First-principles data

Task: estimate the PET-OMat-S (machine-learned potential) result for InGa$_{2}$P$_{3}$ (space group #119) (biaxially strained by +2.25% in the (110) plane, cell otherwise fixed).
Answer: energy relative to the unstrained cell 10.76 meV/atom and mean in-plane stress, positive in tension 3.193 GPa

Q: What does GGA-PBE give for Y2Sc3GaN6 (space group Cm)?
A: The formation energy is -1.45 eV per atom.

Task: estimate the GGA-PBEsol result for PbZr$_{3}$O$_{4}$F$_{6}$ (space group #225) ((001) in-plane biaxial strain of -1.5%).
Answer: volume 11.4 Å³ per atom

Q: What does GGA-PBE give for Fe$_{2}$CoAu (space group #123) ((110) in-plane biaxial strain of -4.5%)?
A: The lattice constant a is 3.064 Å, the density is 12.15 g/cm³, the mean distance to the nearest neighbour is 2.406 Å, the shortest distance from Au to its first shell of neighbours is 2.575 Å, the longest distance from Au to its first shell of neighbours is 3.064 Å and the strain normal to the (110) plane is 3.198 %.

Task: estimate the revPBE result for Ga$_{2}$Al$_{2}$SnO$_{8}$ (space group #12) (ε_[001] = +1%, uniaxial).
Answer: hole mass (harmonic mean over directions) 3.065 m_e, energy relative to the unstrained cell 0.732 meV/atom and uniaxial stress, positive in tension 2.032 GPa

Q: What does GGA-PBEsol give for In$_{4}$Ga$_{2}$As$_{3}$Sb$_{3}$ (space group #38) ([100]–[010] shear strain: +4.5%)?
A: The density of states within about 0.4 eV of the Fermi level is 0.323 states/eV per atom, the energy relative to the unstrained cell is 4.931 meV/atom and the shear stress is 1.484 GPa.

Q: What does LDA give for TiTaAg2 intermetallic (space group P2/m)?
A: The density of states within about 0.2 eV of the Fermi level is 0.731 states/eV per atom and the mean Fermi velocity is 4.268 10⁵ m/s.

Task: estimate the HSE06@PBE result for Ge$_{8}$SSe$_{4}$Te$_{3}$ (space group #6) (ε_[010] = +3%, uniaxial).
Answer: calculated smallest direct gap 0.885 eV

Q: What does GGA-PBEsol give for Ag$_{3}$Zn$_{3}$CdSn (space group #25) ((100) in-plane biaxial strain of +0.8%)?
A: The lattice constant a is 3.057 Å, the lattice constant b is 8.569 Å, the lattice constant c is 5.457 Å, the density is 8.721 g/cm³, the mean distance to the nearest neighbour is 2.737 Å and the shortest distance from Sn to its first shell of neighbours is 3.022 Å.

Q: What does PBE+D3(BJ) give for Ga$_{4}$Te$_{2}$SeS (space group #156)?
A: The volume is 26.5 Å³ per atom.

Q: What does GGA-PBEsol give for fcc copper?
A: The bulk modulus is 166 GPa.
As measured, it has a bulk modulus of 138 GPa (fcc).

Task: estimate the GGA-PBE result for an ultrathin sheet of InGaS$_{2}$ (remark: doubtful).
Answer: ionization energy 6.10 eV

Task: estimate the HSE06@PBE result for boron phosphate (space group #1) (biaxially strained by -3% in the (001) plane, cell otherwise fixed).
Answer: calculated band gap 7.78 eV

Q: What does PW91 give for RuPtPdNi (space group #47) ([001]–[010] shear strain: +1.5%)?
A: The density of states within about 0.2 eV of the Fermi level is 1.635 states/eV per atom, the energy relative to the unstrained cell is 1.182 meV/atom and the shear stress is 1.807 GPa.

Task: estimate the GGA-PBE result for Sr$_{4}$Hf$_{3}$O$_{10}$ (space group #139).
Answer: shear modulus (Hill average) 82.56 GPa, Young's modulus (Hill average) 206.9 GPa, elastic constant C11 293.8 GPa, elastic constant C12 59.67 GPa and elastic constant C13 71.04 GPa

Q: What does LAK give for NaFeMnO$_{4}$ (space group #74)?
A: The magnetic moment is 0.29 μB per atom.

Q: What does GGA-PBE give for Sn$_{2}$PtS$_{5}$Se (space group #8) ((100) in-plane biaxial strain of +2%) (remark: doubtful: the k-points may have missed a band edge, or a crossing of bands)?
A: The electron effective mass is 1.09 electron masses.

Q: What does LDA give for CdNiF4 (space group P4/mmm) (remark: not the ground state)?
A: The formation energy is -1.84 eV per atom.

Q: What does GGA-PBEsol give for AgI (space group Pm-3m)?
A: The volume is 26.1 Å³ per atom.
In experiments on AgI (P6mm), the volume is 34.45 Å³/atom (diffraction).

Q: What does HSE06@PBE give for a sheet of Al2SeS (remark: doubtful)?
A: The ionization energy is 6.48 eV.

Task: estimate the r2SCAN+rVV10 result for orthorhombic silicon diselenide (space group #72) ((100) in-plane biaxial strain of -0.5%).
Answer: hole mass (harmonic mean over directions) 1.281 m_e

Task: estimate the r²SCAN result for Ta$_{3}$Si$_{5}$ (space group #123) (under 15 GPa).
Answer: change in volume -7.404 %

Task: estimate the PBEsol+D3 result for SnSiC$_{2}$ (space group #156) (P3m1 configuration, 38% heteroatomic pairs) (remark: doubtful: it includes the strain energy of another functional's geometry).
Answer: energy relative to the P63mc order 8.917 meV/atom

Q: What does GGA-PBE give for Ba$_{2}$ZrTiO$_{6}$ (space group #123) ((001) in-plane biaxial strain of -4.5%)?
A: The lattice constant a is 3.966 Å, the lattice constant c is 8.499 Å, the density is 6.332 g/cm³, the mean distance to the nearest neighbour is 2.156 Å, the shortest distance from O to its first shell of neighbours is 1.983 Å and the longest distance from O to its first shell of neighbours is 2.224 Å.

Task: estimate the GGA-PBEsol result for rutile (titania).
Answer: bulk modulus 227 GPa
Experimentally, it has a bulk modulus of 222 GPa (rutile, isothermal, K' fixed at 4, high-pressure compression).

Task: estimate the GGA-PBE result for TiMoCS (space group #187).
Answer: lattice constant a 3.213 Å, lattice constant c 11.36 Å, density 6.144 g/cm³ and mean distance to the nearest neighbour 2.246 Å

Q: What does GGA-PBEsol give for Sr$_{3}$CoIrO$_{6}$ (space group #167) ((0001) in-plane biaxial strain of +4.5%)?
A: The volume is 14.0 Å³ per atom.

Q: What does B3LYP give for MgHgCl$_{4}$ (space group #115) (under 1 GPa)?
A: The calculated smallest direct gap is 3.843 eV.

Q: What does r²SCAN give for Sc$_{5}$Al$_{3}$N$_{8}$ (space group #187)?
A: The hole mass (harmonic mean over directions) is 0.406 m_e.

Task: estimate the GGA-PBEsol result for monoclinic W2Ti2SeSTe6 (space group Pm, No. 6) (-0.75% biaxial strain parallel to (001)).
Answer: density of states within about 0.4 eV of the Fermi level 0.481 states/eV per atom

Q: What does GGA-PBE give for Mn$_{3}$Co$_{3}$Sn$_{2}$ (space group #38) ((001) in-plane biaxial strain of -2%)?
A: The magnetic moment is 1.31 μB per atom.

Task: estimate the LDA result for VW$_{2}$N$_{3}$ (space group #155) ((0001) in-plane biaxial strain of -1.2%).
Answer: lattice constant a 4.802 Å, lattice constant c 16.68 Å, density 13.77 g/cm³, mean distance to the nearest neighbour 2.097 Å, shortest distance from V to its first shell of neighbours 2.084 Å and longest distance from V to its first shell of neighbours 2.098 Å